First-principles data

PtK2SeS [C2/c] by DFT-r2SCAN => mean high-frequency relative permittivity 5.221, directionally averaged long-wavelength refractive index 2.285
MoFe2Rh [I4/mmm] by BEEF-vdW (remark: doubtful) => formation energy 0.05 eV/atom
ordered Cd0.25Hg0.5Zn0.25Te0.25S0.75 [Amm2] by DFT-HSE06 => V/N 26.5 Å3/atom
ZrSe2 [P6_3mc], constrained to the TiSe2 lattice by SCAN+rVV10 => calculated bandgap energy 0.00 eV; vs experiment: unstrained ZrSe2 (P-3m1): band gap 1.18 eV
ordered BeZnS1.5Se0.5 [Pm] by DFT-PBEsol => V/N 17.3 Å3/atom
AlTiSe [P4/nmm] by optPBE-vdW => lowest zone-centre optic mode frequency (negative when imaginary) 108.0 cm-1
Rh2RuHfB [P4/mmm] by MACE-MPA-0 (machine-learned potential) => modulus of rigidity (Hill average) 111.3 GPa, Young's modulus (Voigt–Reuss–Hill average) 289.6 GPa, elastic stiffness c11 436.5 GPa, elastic stiffness c12 136.1 GPa, elastic stiffness c13 146.2 GPa, elastic stiffness c33 450.9 GPa
AgLiCl2 [P-4m2] by DFT-HSE06 => calculated minimum direct energy gap 3.948 eV
HgTe [F-43m] by PET-OMAD-S (machine-learned potential) => modulus of rigidity (Hill average) 8.70 GPa, Young's modulus (Voigt–Reuss–Hill average) 24.23 GPa, elastic stiffness c11 42.45 GPa, elastic stiffness c12 34.89 GPa, elastic stiffness c44 15.05 GPa, νH 0.392; vs experiment: shear modulus 14.7 GPa, Young's modulus 39.4 GPa (290 K, Hill average from single-crystal stiffnesses), C11 54.8 GPa (zincblende, 290 K), C12 38.1 GPa (zincblende, 290 K), C44 21.16 GPa (single crystal, 290 K, ultrasonic), Poisson's ratio 0.344 (isotropic average of measured elastic constants)
Pt5Ca [P6/mmm], constrained to the CePt5 lattice by r2SCAN-L => density of states within about 0.2 eV of the Fermi energy 0.643 states/eV per atom
ordered Si0.5Sn0.5 [P6_3mc], biaxially strained by -1.5% in the (0001) plane, cell otherwise fixed by DFT-r2SCAN => energy relative to the unstrained structure 6.507 meV atom⁻¹, mean biaxial stress (tension positive) -2.643 GPa
InZr2N [P6_3/mmc], biaxially strained by +1% in the (11-20) plane by DFT-r2SCAN => V/N 17.7 Å3/atom
Al3CuAuNiZr3 [P-6] by PET-OMat-S (machine-learned potential) => elastic stiffness c44 87.27 GPa, νH 0.311, polycrystalline longitudinal sound velocity 5.184 km s⁻¹, vt (polycrystal) 2.713 km s⁻¹, ΘD (elastic) 350.1 K
ordered Hf0.5Zr0.25Ti0.25N [Pmmm] by DFT-PBEsol => V/N 11.0 Å3/atom
Cu4InY3O8 [R-3m] by DFT-r2SCAN => direction-averaged lattice contribution to the thermal conductivity at 300 K 12.18 W m⁻¹ K⁻¹, 300 K lattice thermal conductivity (LTC) transverse to the c axis 10.88 W m⁻¹ K⁻¹, κph ∥ c at 300 K 14.79 W m⁻¹ K⁻¹, average κL at 300 K (isotopically pure) 12.32 W m⁻¹ K⁻¹
AuIn3P4 [I-42m] by rev-vdW-DF2 => density of states within about 0.2 eV of the Fermi energy 0.526 states/eV per atom
Ti2Hf2CN3 [Pmmm] by OFR2 => formation energy -1.78 eV/atom
B3NP2 [Imm2], +2.4% uniaxial strain parallel to [001] by DD-RSH-CAM => calculated minimum direct energy gap 2.036 eV
BaSi2 [P4_332], biaxially strained by +2.4% in the (001) plane, cell otherwise fixed by DFT-PBEsol => lowest zone-centre optic mode frequency (negative when imaginary) 51.35 cm-1
LaBr2 [R3m], +2.4% biaxial strain in the (0001) plane by vdW-DF3-opt1 => average electron speed at the Fermi level 1.029 10⁵ m/s, energy relative to the unstrained structure 6.193 meV atom⁻¹, mean biaxial stress (tension positive) 1.242 GPa
InCaCl3 [Cmcm] by DFT-PBEsol => lowest zone-centre optic mode frequency (negative when imaginary) 30.42 cm-1, mean high-frequency relative permittivity 3.873, directionally averaged long-wavelength refractive index 1.968
AlNaCs2H6 [Fm-3m] by LAK => formation energy -0.35 eV/atom
In4BAs4Sb [R3m] by DFT-r2SCAN => V/N 26.9 Å3/atom
VGe [P2_13] by DFT-HSE06 => V/N 14.0 Å3/atom